Task: estimate the PET-OMat-S (machine-learned potential) result for Ti3IrSi4 (space group Pm).
Answer: volume 14.5 Å³/atom

Q: What does DFT-PBEsol give for the tungsten molybdenum nitride WMo2N3 (space group #194) (under 2.5 GPa)?
A: The volume is 9.8 Å³/atom.

Task: estimate the rigid-ion Morse (force field) result for ordered Mg0.5Zn0.5O (space group #26) (uniaxial [100] strain of -1%).
Answer: volume 11.8 Å³/atom

Q: What does DFT-PBE give for the magnesium lutetium oxide MgLu2O4 (space group #139) (under 6 GPa)?
A: The volume is 11.5 Å³/atom.

Task: estimate the DFT-r2SCAN result for ordered In0.75Ga0.25As (space group #160).
Answer: volume 27.1 Å³/atom

Experimentally, Y2O3 (Ia-3) has a volume of 14.87 Å³/atom (diffraction).
Task: estimate the MACE-MPA-0 (machine-learned potential) result for the yttrium oxide Y2O3 (space group #167).
Answer: volume 14.9 Å³/atom

Q: What does MACE-MPA-0 (machine-learned potential) give for GeSi2O6 (space group C222)?
A: The volume is 14.8 Å³/atom.

Task: estimate the SevenNet-0+D3(BJ) (machine-learned potential) result for GaAlAsSb (space group #156) (uniaxial [1-100] strain of -1%).
Answer: volume 25.6 Å³/atom

Task: estimate the SevenNet-l3i5 (machine-learned potential) result for the Co-Ni-Cu compound CoNi2Cu2 (space group #160) (-0.5% isotropic strain within the (0001) plane).
Answer: volume 11.2 Å³/atom

Task: estimate the DFT-PBEsol result for the gadolinium lanthanum ruthenium silicide GdLaRu4Si4 (space group #65) (-0.5% isotropic strain within the (010) plane).
Answer: volume 16.8 Å³/atom

Q: What does WC give for SnGe (space group P3m1)?
A: The volume is 28.6 Å³/atom.

Q: What does SevenNet-0+D3(BJ) (machine-learned potential) give for YScInN3 (space group Cmmm)?
A: The volume is 12.9 Å³/atom.